DFT-LDA run on Mo2AlInO8 [P-3m1], +1% biaxial (0001) strain at constant perpendicular cell length finished: calculated minimum direct band gap = 3.367 eV
DFT (PBEsol) run on LiSb3O4Cl2 [Amm2], (100)-plane biaxial strain: +3% finished: calculated VBM–CBM gap = 1.9 eV
DFT (PBEsol) run on SnCuNiMg [F-43m] finished: mean atomic volume = 15 Å³/atom
DFT (PBEsol) run on IrKSe2 [R3m] finished: elastic-constant Debye temperature TD = 248.8 K
RPA@r2SCAN run on CuNiSb2 [P-3m1] finished: heat of formation = -0.2 eV per atom
r2SCAN+rVV10 run on Ta2O5 (tantala) [Pmmn], (100)-plane biaxial strain: -1.6% finished: mean atomic volume = 13 Å³/atom [observed: unstrained Ta2O5 (Pmmm): volume = 12.73 Å³/atom (diffraction)]
DFT (PBEsol) run on MgHfGa2 [P4/mmm] finished: C13 = 64.58 GPa, C33 = 185.5 GPa, C44 = 63.33 GPa, Poisson's ratio from the Hill-averaged bulk and shear moduli = 0.236, longitudinal wave speed cL in a polycrystal = 4.636 km/s, aggregate shear-wave velocity VS = 2.725 km/s
r2SCAN+SOC run on orthorhombic cadmium stannate, (100)-plane biaxial strain: -1.2% finished: calculated minimum direct band gap = 1.183 eV